Calculated properties

## Cr2IrAu5 (I4/mmm, No. 139)
DFT (PBEsol) results
lowest optical phonon at the zone centre (negative if imaginary): 58.44 cm⁻¹

## Mo2CuRh (P4/mmm)
HSE06 hybrid DFT results
density of states within about 0.2 eV of the Fermi level: 0.784 states/eV per atom
mean Fermi velocity: 4.547 10⁵ m/s

## In2CoSn (P63/mmc)
r²SCAN+SOC results
net magnetic moment: 0.29 μB per atom

## MgLu2CoO6 (R-3, No. 148)
DFT (PBEsol) results
lowest optical phonon at the zone centre (negative if imaginary): 94.02 cm⁻¹

## LiBiS2 (R-3m, No. 166)
DFT (PBEsol) results
remark: without LO-TO splitting
highest zone-center phonon frequency: 268 cm⁻¹

## MgNi3B (Pm-3m)
LAK results
formation energy: -0.15 eV per atom

## BaSr3Sn4O12 (P4/mmm)
HSE12s results
computed band gap: 3.34 eV

## Ti2Ni5Pd (C222)
EAM (force field) results
volume: 13.0 Å³ per atom

## Cd2Sn2P3Sb (C2, No. 5)
DFT (PBEsol) results
lowest optical phonon at the zone centre (negative if imaginary): 46.79 cm⁻¹

## MgCu2GeSe4 (I-42m, No. 121), ε_[001] = +3%, uniaxial
DFT (PBEsol) results
energy relative to the unstrained cell: 2.474 meV/atom
uniaxial stress, positive in tension: 1.214 GPa

## lead(IV) chloride (PbCl4) (C2/c, No. 15), under an applied pressure of 3 GPa
r²SCAN+D3(BJ) results
lowest optical phonon at the zone centre (negative if imaginary): 38.73 cm⁻¹

## Mg2GeO4 (Fd-3m), -1.5% uniaxial strain along [001]
HSE06 hybrid DFT results
volume: 10.0 Å³ per atom
experiment: unstrained Mg2GeO4 (Fd-3m): volume 10.01 Å³/atom (diffraction)

## BaLuTe2 (P4/mmm), on the lattice of BaLaTe2
DFT (PBEsol) results
resistivity times mean free path, ρλ (in the basal plane): 20.20 10⁻¹⁶ Ω m²
resistivity times mean free path, ρλ (along c): 22.40 10⁻¹⁶ Ω m²

## NbMo (Fd-3m, No. 227), constrained to the VMo lattice
DFT (PBEsol) results
resistivity at 300 K: 3.2 μΩ cm

## AlIn5P6 (P-31m, No. 162)
PET-OMat-S (machine-learned potential) results
volume: 20.8 Å³ per atom

## CaZnCu (P4/nmm)
DFT (PBEsol) results
remark: without LO-TO splitting
highest zone-center phonon frequency: 197 cm⁻¹